- tetragonal Co₄Rh [I4/m], (001) plane strained biaxially by +2%, remaining dimensions unchanged: PBEsol+SOC net magnetization 1.55 μ_B/atom
- cubic FeTe [Fm3̄m]: rVV10 (remark: not the ground state) net magnetization 1.45 μ_B/atom
- FePtCu2 [P4mm]: LDA net magnetization 0.72 μ_B/atom
- orthorhombic CoO₂SSi [Pmc2₁], under an applied pressure of 4 GPa: r²SCAN net magnetization 0.20 μ_B/atom
- Cs3RbNi2O4 [Amm2]: r2SCAN+rVV10 net magnetization 0.40 μ_B/atom
- tetragonal Co₂PtTi [P4/mmm], -0.75% equibiaxial strain in (001): PBEsol (remark: doubtful: the cells may be in different spin or electronic states, so their differences needn't come from the stated change) net magnetization 0.00 μ_B/atom
- CdNiSnSe4 [I-4], on the lattice of CdZnSnSe4: LDA net magnetization 0.27 μ_B/atom
- FePdCu2 [P4mm], -2% uniaxial strain along [100]: r²SCAN net magnetization 0.82 μ_B/atom
- BaReF6 [R-3]: DD-RSH-CAM net magnetization 0.38 μ_B/atom
- orthorhombic BMn [Cmcm]: r²SCAN net magnetization 1.04 μ_B/atom [measured: saturation moment per atom 0.77 μB (10 K, vibrating-sample magnetometry)]
- rhombohedral CoF₆Lu [R3̄]: TM net magnetization 0.50 μ_B/atom
- L12 InNi₃: r²SCAN net magnetization 0.23 μ_B/atom